CaInRh in Pnma, #62 was studied in r2SCAN meta-GGA, where its mean atomic volume equals 22 A^3/atom.
In$_{2}$P$_{4}$SnZn in I-4, #82 was studied in r2SCAN+rVV10, where its mean atomic volume equals 24 A^3/atom.
Within r2SCAN meta-GGA, BaO$_{6}$PdTe in P312, #149 is found to have a mean atomic volume of 15 A^3/atom.
Within r2SCAN+rVV10, NaSbTe$_{2}$ in R-3m, #166 is found to have a mean atomic volume of 31 A^3/atom.
AgBr$_{32}$Cd$_{8}$In$_{15}$ in Cm, #8 was studied in HSEsol, where its mean atomic volume equals 32 A^3/atom.
CuGe$_{4}$Zr$_{2}$ in Cmcm, #63 was studied in r2SCAN+rVV10, where its mean atomic volume equals 17 A^3/atom.
LaRh$_{4}$Sc$_{5}$ in P4/mmm, #123 was studied in r2SCAN+rVV10, where its mean atomic volume equals 19 A^3/atom.
Within r2SCAN meta-GGA, Na$_{2}$O$_{10}$UW$_{2}$ in P-1, #2 is found to have a mean atomic volume of 14 A^3/atom. Measurements on it find a volume of 13.53 Å³/atom (diffraction).